First-principles data

With r²SCAN+U, we obtain for Gd2Mg2W3O14 in C2, monoclinic (remark: the magnetic order is undecided) a net spin moment of 0.67 Bohr magnetons per atom. Calculations on Cs2LiScF6 in Fm-3m, cubic with r2SCAN meta-GGA yield a volume of 16.1 A^3/atom. Calculations on CrW2O6 in P42/mnm, tetragonal with r²SCAN+U yield a ΔH_f of -2.17 eV/atom. With HSE06 hybrid DFT, we obtain for Cs2RuH5 in C2/m, monoclinic a calculated lowest direct bandgap of 2.62 eV. Calculations on Ti2NbSn in P42/mmc, tetragonal with DFT (PBE) yield a volume of 18.3 A^3/atom. With r2SCAN meta-GGA, we obtain for LuPdAl in P-62m a calculated bandgap of 0.00 eV. Calculations on RbCuHfS3 in Cmcm, orthorhombic with DD-r²SCANH with spin-orbit coupling yield a calculated bandgap of 1.91 eV. Experimentally, it has a band gap of 1.7 eV (powder, diffuse reflectance). Calculations on Pb2ZnF6 in I4/mmm, tetragonal with PBE0 yield a calculated lowest direct bandgap of 6.84 eV, a density ρ of 7.78 g/cc and a formation energy with respect to competing phases of 38 meV atom⁻¹. With r2SCAN meta-GGA, we obtain for TlLuTe2 in R-3m a density ρ of 7.79 g/cc, a formation energy with respect to competing phases of -54 meV atom⁻¹ and a cohesive energy of 3.91 eV/atom. When it is measured, the density is 7.73 g/cm³ (α-NaFeO2 type, X-ray density). With DFT (PBE), we obtain for ZrAuIn in F-43m, cubic a net spin moment of 0.00 Bohr magnetons per atom. Calculations on MgSO4 in I41/amd, tetragonal with DFT (PBE) yield a calculated bandgap of 5.49 eV. With DFT (PBE), we obtain for LiBe2GaS4 in Pc a volume of 17.1 A^3/atom. With r²SCAN+rVV10, we obtain for SbAs3 in R3, rhombohedral a net spin moment of 0.00 Bohr magnetons per atom. Calculations on SrCdSn in P63mc, hexagonal with DFT (PBE) yield a net spin moment of 0.00 Bohr magnetons per atom. Calculations on SrCaCr2O4 in P4/mmm, tetragonal with HSE06 hybrid DFT yield a calculated lowest direct bandgap of 2.53 eV. With DFT (PBE), we obtain for Na3Cd2IrO6 in C2/m, monoclinic a net spin moment of 0.00 Bohr magnetons per atom. Calculations on IrCu in P4/mmm, tetragonal (nonmagnetic calculation) with DFT (PBE) yield a volume of 13.3 A^3/atom. Calculations on CsAsF6 in R-3, rhombohedral with PBE0 yield a volume of 18.6 A^3/atom. With r2SCAN meta-GGA, we obtain for Zr3Be5Zn in Amm2, orthorhombic a net spin moment of 0.00 Bohr magnetons per atom. Calculations on rhombohedral BiFeO3 with r²SCAN+U fit to orders yield a width of the magnon spectrum from mapping the energies of magnetic orders onto a spin model of 82 meV, a Weiss constant from a fit to ordered spin states of -913 K, a spin-wave velocity v_sw from exchange constants fitted to different magnetic orders of 28.6 km s⁻¹ and a mean-field Néel temperature T_N from energy mapping of 785 K. When it is measured, the highest magnon energy is 72.5 meV (at 5 K, by inelastic neutron scattering, on co-aligned single crystals). Calculations on Ag2S in P4/nmm, tetragonal with r²SCAN+D4 yield a ΔH_f of -0.10 eV/atom. Measurements on Ag2S (rhombic, P21/c) find a formation enthalpy of -32 kJ/mol, or -0.111 eV/atom (298 K). Calculations on Sc2Hf2ZrPt5 in Cmcm, orthorhombic with r2SCAN meta-GGA yield a density ρ of 13.42 g/cc, a cohesive energy of 6.73 eV/atom and a density of states at the Fermi level of 0.596 per eV per atom. With DFT (PBE), we obtain for Ta3B2As2 in P-6m2, hexagonal a ΔH_f of -0.58 eV/atom. Calculations on CrSiO2F2 in Cmcm, orthorhombic with r²SCAN+rVV10 yield a bulk elastic modulus of 63 GPa. With r²SCAN+U, we obtain for La3Ni2O6 in I4/mmm, tetragonal a volume of 13.8 A^3/atom. In experiments on it, the volume is 13.83 Å³/atom (298 K, diffraction). With r2SCAN meta-GGA, we obtain for TaWB in Cmcm a density ρ of 16.23 g/cc, a formation energy with respect to competing phases of 21 meV atom⁻¹, a cohesive energy of 7.96 eV/atom and a density of states at the Fermi level of 0.29 per eV per atom. With HSE06 hybrid DFT, we obtain for BSF in P3m1, trigonal a calculated bandgap of 4.96 eV. Calculations on Li3SbO4 in P2/c, monoclinic (ion: Li, by: vacancy, directions: 1) with a learned potential (on structures that it relaxed and DFT didn't) yield an E_m(V_Li) along the lowest-barrier path (MLIP) of 0.37 eV. Calculations on Sr2Co2NiSi5 in P4mm, tetragonal with r2SCAN meta-GGA yield a bulk elastic modulus of 80 GPa. With DFT (PBE), we obtain for LaPdAuSnGe in P4/nmm, tetragonal a net spin moment of 0.00 Bohr magnetons per atom. Calculations on BaTh2PN5 in I4/mcm, tetragonal with r2SCAN meta-GGA yield a calculated lowest direct bandgap of 1.81 eV. Calculations on LaIn3 in Pm-3m, cubic with r2SCAN meta-GGA yield a density ρ of 7.41 g/cc, a cohesive energy of 3.37 eV/atom and a density of states at the Fermi level of 0.58 per eV per atom.